Computed values

At the HSE06 level, V₅Pb (Cmmm) shows a calculated band gap of 0.0 eV.
According to PBEsol, LaCo₂SiN (Cmcm) has a reflectance at 589 nm of 52.99 %, a refractive index at 589 nm of 2.729, an extinction coefficient at 589 nm of 3.052, a refractive index at 193 nm of 1.887 and an extinction coefficient at 193 nm of 1.756.
At the r2SCAN+SOC level, CaRuC (P4/nmm) (external pressure of 4.5 GPa) shows a volume of 18 Å³/atom.
At the LDA level, PdRu₅Ge₃ (Amm2) shows an energy of formation of 0.0 eV/atom.
At the r2SCAN level, LiCuAl₂Se₂S₂ (C2) shows a volume of 20 Å³/atom.
At the PBEsol level, Rb₂MnFeC₆N₆ (Fm3̄m) (under uniaxial strain of -1% in the [111] direction) shows a lattice constant a of 9.891 Å, a density of 3.006 g/cm³, a mean distance to the nearest neighbour of 1.555 Å, a shortest distance from Mn to its first shell of neighbours of 1.906 Å, a longest distance from Mn to its first shell of neighbours of 1.906 Å and a mean transverse strain of 0.471 %.
At the PBEsol level, HfAlIr₂ (Fm3̄m) shows a volume of 15 Å³/atom.
At the PBEsol level, ScGa2InN4 (Pmm2) shows a volume of 13 Å³/atom.
At the PBEsol level, Cu₂CrGeSe₄ (I4̄2m) ((001) biaxial strain, ε = -3%) shows a net moment of 0.4 μB/atom.
At the SevenNet-l3i5 (machine-learned potential) level, Nb5Mo4Fe (P4/mmm) shows a lowest optical phonon at the zone centre (negative if imaginary) of 40.90 cm⁻¹.
According to PBEsol, MoFe2B4 (Immm) (+1% biaxial strain in the (001) plane) has a volume of 8 Å³/atom. Experimentally, unstrained MoFe2B4 (Immm) has a volume of 8.47 Å³/atom (diffraction).
According to TASK, Mg₂Co₂Pb (P4/mbm) has a net moment of 0.5 μB/atom.
At the r2SCAN+D3(BJ) level, Mo₂S₂SeTe (P3m1) ((0001) biaxial strain, ε = -1%) shows a strain normal to the (0001) plane of 0.415 %.
At the PBEsol+DMFT level, MnGa2Se4 (I-4) (+1% uniaxial strain along [001]) shows a largest lasting moment of a d shell in the paramagnet of 4.809 μB and a largest instantaneous moment of a d shell of 4.829 μB.
At the PBEsol level, Sc6ZnTe2 (P-62m) shows a volume of 22 Å³/atom.
At the HISS level, Cr₃Hf₂Ta₃C₈ (P2/m) (under uniaxial strain of +1.5% in the [001] direction) shows a density of states within about 0.4 eV of the Fermi level of 0.144 states/eV per atom, a spin polarisation near the Fermi level of 31.09 % and a largest spin moment on one atom of 2.564 μB.
According to SevenNet-l3i5 (machine-learned potential), cubic STO (Pm3̄m) ((111) biaxial strain, ε = -1.2%) has a volume of 12 Å³/atom. In experiments on unstrained SrTiO3 (Pm-3m), the volume is 11.85 Å³/atom (diffraction).
At the r2SCAN level, L12 TiPt3 (Pm-3m) shows a volume of 15 Å³/atom. Measurements on it find a volume of 14.80 Å³/atom (diffraction).
According to r2SCAN+D3(BJ), C4H5BrN2O (P-1) has a lowest optical phonon at the zone centre (negative if imaginary) of 33.37 cm⁻¹.
At the r2SCAN level, SrCu3Ge4O12 (Im-3) (+1% biaxial strain in the (001) plane) shows a net moment of 0.1 μB/atom.
According to HSE06, AuCd₂AlTe₄ (I4̄2m) has a mean electron mass of 0.09 m_e.
At the r2SCAN level, Ca4Ni4Si3Ge (R3) (+3% biaxial strain in the (0001) plane) shows a density of states within about 0.4 eV of the Fermi level of 0.360 states/eV per atom, an energy relative to the unstrained cell of 14.08 meV/atom and a mean in-plane stress, positive in tension of 3.674 GPa.
According to r2SCAN, Y₄Ru₄Ga (C2/m) has a mean distance from the Ru site to its first shell of neighbours of 2.796 Å.
According to HSE06, Mg₅Ni₆Al (Immm) (at the lattice parameters of Mg₅Pt₆Al) has a calculated band gap of 0.0 eV.
At the HSE06 level, BeCuGaSe₃ (Cc) ((001) biaxial strain, ε = -0.5%) shows a volume of 20 Å³/atom.
According to r2SCAN, In₂Ga₂As₃Sb (Fmm2) has a volume of 27 Å³/atom.
According to vdW-DF3-opt2, VNb₃C₂N₂ (P3m1) has an energy of formation of -0.8 eV/atom.
At the HSE06 level, SnGeO₂ (Pc) ((010) biaxial strain, ε = -0.5%) shows a calculated smallest direct gap of 2.946 eV and a median energy of the optical transitions of 5.613 eV.
According to r2SCAN, Co₃Ni₂Si₅ (P4/mmm) has a lattice constant a of 2.733 Å, a lattice constant c of 14.29 Å, a density of 6.763 g/cm³ and a mean distance to the nearest neighbour of 2.397 Å.
According to PBEsol, TiW₂Al₅ (P4/mmm) has a calculated band gap of 0.0 eV.
At the r2SCAN level, Hf₃CdC (Cmcm) shows a density of 12.10 g/cm³, a mean distance to the nearest neighbour of 2.416 Å, a lattice constant a of 3.337 Å, a lattice constant b of 11.87 Å, a lattice constant c of 9.149 Å and a mean distance from the Cd site to its 8 nearest neighbours of 2.997 Å.
According to r2SCAN, Fe3Ni5 (R-3m) (-1.6% biaxial strain in the (0001) plane) has a density of states within about 0.2 eV of the Fermi level of 0.762 states/eV per atom, a spin polarisation near the Fermi level of -63.86 %, a largest spin moment on one atom of 2.873 μB, an energy relative to the unstrained cell of 7.425 meV/atom and a mean in-plane stress, positive in tension of -7.022 GPa.